Computed values

1. NiPt2Fe [No. 187]: DFT (r2SCAN) net moment 1.13 μB per atom
2. CoMnTe2S2 [No. 6], ε_biax = +3.6% in the (001) plane, all other strains zero: DFT (PBE) (remark: doubtful) net moment 0.35 μB per atom
3. ZnV2O4 [I41/amd]: DFT (PBEsol) net moment 0.00 μB per atom
4. rhodochrosite (MnCO3) [R-3c], -1% uniaxial strain along [11-20]: DFT (PBEsol) net moment 0.00 μB per atom
5. ordered Ba0.5Ca0.5CrO3 [No. 123], (001) plane strained biaxially by -3%: DFT (PBE) (remark: not the ground state; doubtful) net moment 0.40 μB per atom
6. MnFe2Co [Pmmm]: DFT (PBE) (remark: doubtful) net moment 0.64 μB per atom
7. VWS2Te2 [No. 156]: r2SCAN+rVV10 net moment 0.17 μB per atom
8. CrP [No. 139]: TPSS net moment 0.00 μB per atom
9. antiperovskite AlGd3C, ε_biax = +1% in the (001) plane, all other strains zero: revPBE net moment 4.27 μB per atom
10. MnFeNi [I4mm], +1.5% uniaxial strain along [001]: DFT (PBE) (remark: not the ground state) net moment 1.26 μB per atom
11. Al2CoO4 [No. 227], (001) plane strained biaxially by +3.6%: hybrid DFT (HSE06) net moment 0.00 μB per atom
12. Li2NiV3O10 [Pm]: DFT (r2SCAN) net moment 0.19 μB per atom
13. CrAgSSe [No. 160], +0.5% [0001] uniaxial strain: LDA+U net moment 0.75 μB per atom
14. Cr2FeGe2O8 [No. 14]: PBE+U net moment 0.15 μB per atom
15. RuSrNO2 [No. 123]: DFT (PBEsol) net moment 0.09 μB per atom
16. NiBrI, sheet: WC net moment 0.67 μB per atom
17. fluorite-type CrO2 [No. 225]: DFT (PBEsol) net moment 0.67 μB per atom [expt.: CrO2 (P42/mnm): saturation moment per atom = 0.667 μB (0 K)]
18. AlFeLa2O6 [No. 123]: vdW-DF-cx net moment 0.12 μB per atom
19. zeta-Mn2N, uniaxial [001] strain of +2.4%, laterally clamped: DFT (PBEsol) net moment 1.40 μB per atom
20. MnCuNa4F8 [No. 123]: PBE+U net moment 0.42 μB per atom
21. FeCo [No. 129]: DFT (PBE) net moment 1.97 μB per atom [expt.: FeCo (Pm-3m): saturation moment per atom = 2.4 μB (nearly complete atomic order)]
22. fct PtFe, (001) plane strained biaxially by +1.6%: WC net moment 1.64 μB per atom [expt.: unstrained PtFe (P4/mmm): net moment = 1.7 μB/atom]
23. Fe [I4/mmm], +2.4% biaxial strain in the (001) plane, other dimensions held: DFT (PBE) net moment 0.00 μB per atom [expt.: Fe (bct, I4/mmm): saturation moment per atom = 2.2 μB (40 K, 0.8 nm film on MgO(001), Au capped, polarised neutron reflection)]
24. zircon-type VCeO4, (100) plane strained biaxially by +0.8%: DFT (PBE) net moment 0.17 μB per atom